{"compound": "RbAl3SnAs4", "space_group": "P3m1", "method": "r2SCAN+rVV10", "net magnetization [μ_B/atom]": 0.00}
{"compound": "LaRhAs", "space_group": "I41md", "method": "r2SCAN", "V/N [Å3/atom]": 22.0, "measured": "volume 21.84 Å³/atom (diffraction)"}
{"compound": "Li4SrCa3Al4N8", "space_group": "P1", "method": "r2SCAN", "B0 [GPa]": 113}
{"compound": "KTaN2", "space_group": "R-3m", "system": "no spin", "method": "r2SCAN+rVV10", "heat of formation [eV/atom]": -1.08}